Ti3MoCu2 [P4/mmm, #123] by PET-OMAD-S (machine-learned potential) -> volume 14 Å³ per atom
In8Ge2Sb4SeS [Amm2] by r²SCAN+D3(BJ)-ATM -> volume 32 Å³ per atom
MgZn2HgSTe3 [Pm, #6] by PBEsol -> volume 28 Å³ per atom
PtSe2 [Pa-3] by HSE06 -> volume 19 Å³ per atom; vs lab value: PtSe2 (P-3m1): volume 20.18 Å³/atom (diffraction)
Ba4Bi2S [C2/m] by PBEsol -> volume 39 Å³ per atom
Si5Ge3SnC [Cm, #8] by r²SCAN -> volume 20 Å³ per atom
PtCoGe [P3m1, #156] by r²SCAN (remark: doubtful: it relaxed to a cell whose proportions differ from the given one's by over 8%) -> volume 14 Å³ per atom
niobium ditelluride (NbTe2) [Cm, #8] by rVV10 -> volume 28 Å³ per atom; vs lab value: NbTe2 (C2/m): volume 26.20 Å³/atom (diffraction)